Calculated properties

cubic Laves phase HfZn2
functional: HSE06+D3
average volume per atom: 15.7 A^3/atom
observed: volume = 16.34 Å³/atom (diffraction)

Pd2HfIn [Fm-3m]
functional: DFT (r2SCAN)
average volume per atom: 17.6 A^3/atom